DFT results

compound & symmetry & system & method & remark & result & expt. \\
\hline
Al$_{5}$Ni$_{2}$Rh & Imm2 & - & SevenNet-l3i5 (machine-learned potential) & - & bulk modulus B$_{0}$ 154 GPa & - \\
Al$_{3}$AsInSb$_{3}$ & P3m1 & -1% biaxial strain in the (11-20) plane & HSE06 & - & calculated min. direct gap 0.336 eV; strain energy per atom 2.119 meV atom⁻¹; average of the two in-plane principal stresses (tension taken as positive) -1.187 GPa & - \\
Co$_{7}$CuNb$_{3}$Ti & R3m & - & PBEsol & - & volume 12 Å^3/atom & - \\
Co$_{2}$In$_{3}$Mn & P4/mmm & - & r²SCAN & - & volume 16 Å^3/atom & - \\
tetragonal perovskite SRO & I4/mcm & - & PBEsol & - & calculated energy gap 0.0 eV & SrRuO3 (Pnma): band gap = 0 eV (a metal, no gap) \\
BaIO$_{6}$Rh & P312 & - & r2SCAN+rVV10 & - & reciprocal of the direction-averaged inverse hole effective mass 4.074 mₑ & - \\
AlLaSe$_{2}$ & Cm & at 6 GPa & G0W0+BSE & - & median optical transition energy E$_{med}$ 3.209 eV & - \\
Ag$_{2}$Li$_{2}$MoO$_{4}$ & C2/m & on the lattice of Na2Li2MoO4 & HISS & - & calculated energy gap 0.0 eV & - \\
Ga$_{3}$Sn$_{2}$ & R$\bar{3}$m & - & MACE-MPA-0 (machine-learned potential) & - & formation energy per atom 0.0 eV per atom & - \\
Mo$_{4}$TaZr & Cmmm & - & HSE06 & - & calculated energy gap 0.0 eV & - \\
Mg4ZnCdS6 & C2 & - & DD-PBE0 & - & calculated min. direct gap 2.355 eV; median optical transition energy E$_{med}$ 7.171 eV & - \\
Pt7Ni2 & P-31m & spins alternating (11-20) planes & PBEsol & - & magnetization M 0.0 Bohr magnetons per atom & - \\
As$_{2}$In$_{6}$NPSb$_{2}$ & Cm & -1.2% biaxial strain in the (001) plane & r²SCAN & - & largest Sb–ligand distance in the first coordination shell 2.888 Å; perpendicular strain ε$_{⊥}$ along the (001) normal 1.217 % & - \\
Ba$_{2}$CaO$_{6}$Ru & I4/m & - & MACE-MPA-0 (machine-learned potential) & not the ground state & second-order elastic constant C$_{11}$ 174.5 GPa; second-order elastic constant C$_{12}$ 83.20 GPa; second-order elastic constant C$_{13}$ 65.21 GPa; second-order elastic constant C$_{33}$ 182.6 GPa; second-order elastic constant C$_{44}$ -58.71 GPa & - \\
BaZnSb2 & P4/nmm & - & optB88-vdW & - & volume 32 Å^3/atom & - \\
Ag$_{3}$Al$_{4}$GeLa$_{2}$ & P$\bar{4}$m2 & - & r²SCAN & - & volumetric mass density 6.155 g/cc; average nearest-neighbor distance 2.738 Å; a-axis lattice constant 4.456 Å; c-axis lattice parameter 10.62 Å; average distance from the Ag site to its first coordination shell 2.612 Å & - \\